First-principles data

DFT (r2SCAN) predicts that AlNb (space group Fd-3m) (lattice fixed to that of WAl) (remark: doubtful: two programs disagree under PBEsol) has a phonon-limited resistivity at 300 K of 16.9 μΩ cm.
PET-OMat-S (machine-learned potential) predicts that Fe6Co4NiPd (space group C2/m) has a shear modulus (Hill average) of 51.58 GPa, a Young's modulus (Hill average) of 140.4 GPa, a highest zone-centre vibration of the computed cell of 298.5 cm⁻¹, a Poisson's ratio (Hill average) of 0.361, a longitudinal speed of sound in a polycrystal of 5.280 km/s and a transverse speed of sound in a polycrystal of 2.459 km/s.
GAM gives BaSr5SO3Te2 (space group Cm) (remark: doubtful) an electron effective mass of 0.82 electron masses.
TM predicts that AlSnInSc (space group Pmmm) (remark: doubtful) has a mean Fermi velocity of 6.033 10⁵ m/s.
PET-MAD-S 1.6 (machine-learned potential) gives InGaBP3 (space group Cm) an elastic Debye temperature of 460.7 K.
hybrid DFT (HSE06) predicts that TaHfTiGe6 (space group P2) (1.5 GPa) has a volume of 16.2 Å³ per atom.
Measurements on Ag3Mg (Pm-3m) find a volume of 17.34 Å³/atom (diffraction). DFT (PBEsol) gives Ag3Mg (space group P6_3/mmc) a volume of 17.0 Å³ per atom.
PET-OMAD-S+D3(BJ) (machine-learned potential) gives MgCu2In2S5 (space group Cm) (+4.5% biaxial strain in the (010) plane) a lowest optical phonon at the zone centre (negative if imaginary) of 46.74 cm⁻¹.